{"formula": "ordered PbHf0.5Ti0.5O3", "sg": "P4/mmm, no. 123", "xc": "HSE06", "calculated smallest direct gap [eV]": 2.847}
{"formula": "LaGaO3", "sg": "Imma", "xc": "HSE06", "calculated smallest direct gap [eV]": 5.072, "experiment": "LaGaO3 (Pnma): band gap 4.4 eV"}
{"formula": "BiIn2GaO6", "sg": "R3, no. 146", "xc": "PBE0", "calculated smallest direct gap [eV]": 4.242}
{"formula": "ordered Hf0.5Zr0.5Si0.5Ge0.5Te4", "case": "sheet", "xc": "PBE", "calculated smallest direct gap [eV]": 0.741}
{"formula": "ordered CdSn0.5Si0.5O3", "sg": "R3, no. 146", "case": "biaxial ε∥ = -3.6%, (10-10) plane", "xc": "HSE06@PBE", "calculated smallest direct gap [eV]": 3.490}
{"formula": "Pb3ZnSnS5", "sg": "I4mm, no. 107", "xc": "LDA", "remark": "doubtful: the gap is so narrow that the bands may be crossed or inverted", "calculated smallest direct gap [eV]": 0.544}
{"formula": "MoSeTe", "sg": "P-3m1, no. 164", "case": "(0001)-plane biaxial strain: -3.6%, cell clamped out of plane", "xc": "HSE06@PBE", "calculated smallest direct gap [eV]": 1.534}
{"formula": "wurtzite GaSb", "sg": "P63mc", "xc": "LDA", "remark": "doubtful: the gap is so narrow that the bands may be crossed or inverted", "calculated smallest direct gap [eV]": 0.030, "experiment": "GaSb (P63mc): band gap 0.84 eV (nanostructure, monochromated valence EELS onset)"}